Calculated properties

HSE06 run on (001)-oriented monoclinic FrCdI3 surface in C2/m, 18.2 Å thick film finished: calculated band gap = 4.0 eV
r²SCAN+rVV10 run on orthorhombic W3MoS2Te6 in Pmm2, neutral Vac_S center, 24-atom simulation cell finished: mean outward shift of the defect site's first shell of neighbours = -0.023 Å, largest shift of a host atom = 0.090 Å
HSE06 run on hexagonal KPbP in P6_3mc, C_P center, 12.5% C doping finished: calculated widest gap near the Fermi level = 0.314 eV, calculated gap between filled and empty levels = 0.314 eV, net spin moment of the cell = 1 μB, largest spin moment on one atom = 0.535 μB
PET-OMat-S+D3(BJ) (machine-learned potential) run on tetragonal AgAl3As2Te2 in P-4m2, Cu_Ag center, 1/4 substitution finished: substitution energy = 0.0 eV
r2SCAN run on MgScZr2, slab model of the (110) surface, ≈9 Å thick, Mg → Cd substitution at the outermost Mg sites finished: work function = 3.5 eV
LDA run on σ-Ni2P2O7 (remark: not the ground state) finished: largest spin moment on one atom = 1.609 μB
r2SCAN run on In3PAs2 in P3m1, neutral In vacancy (site 3 of 6), 48-atom cell finished: mean outward shift of the defect site's first shell of neighbours = -0.258 Å, largest shift of a host atom = 0.310 Å
r2SCAN run on hexagonal NbIr3 in P6_3/mmc finished: volume = 15 Å³/atom [experiment: NbIr3 (Pm-3m): volume 14.75 Å³/atom (diffraction)]
r2SCAN run on monoclinic PbSnSTe in P2_1/m finished: volume = 30 Å³/atom
TASK run on VAu in P21/m, (100) surface, 10.9 Å film finished: density of states within about 0.2 eV of the Fermi level = 0.685 states/eV per atom
r²SCAN+rVV10 run on monoclinic Fe4Pt3Pd2 in C2/m finished: formation energy = -0.2 eV/atom
PBEsol+DMFT run on marcasite-type NiSe2 in Pnnm, (001) surface, 3.6 Å film finished: largest lasting moment of a d shell in the paramagnet = 0.090 μB, largest instantaneous moment of a d shell = 1.036 μB, mass enhancement of the quasiparticles = 1.256
HSE06 run on monoclinic Ga8P2As3Sb3 in Pm, neutral Vac_Ga center (site 4 of 8), 32-site supercell, all Δμ = 0 relative to the elemental phases (remark: doubtful: it includes the strain energy of another functional's geometry) finished: formation energy = 3.4 eV
PBEsol run on orthorhombic ordered In0.4Ga0.6Sb in F222, As_Sb center (next to 4 Ga and 2 Sb), 1/15 substitution finished: density of states within about 0.4 eV of the Fermi level = 0.410 states/eV per atom
HSE06 run on monoclinic Fe2IrRh3Pt3 in Cm (remark: not the ground state; doubtful) finished: energy of mixing from Fe2Ir4Pt3 and Fe2Rh4Pt3 in the C2/m structure = 3.520 meV/atom
HSE06 run on triclinic BaAg2SiSTe3 in P1, neutral S_Si center, 32-atom simulation cell finished: calculated widest gap near the Fermi level = 0.688 eV, calculated gap between filled and empty levels = 0.688 eV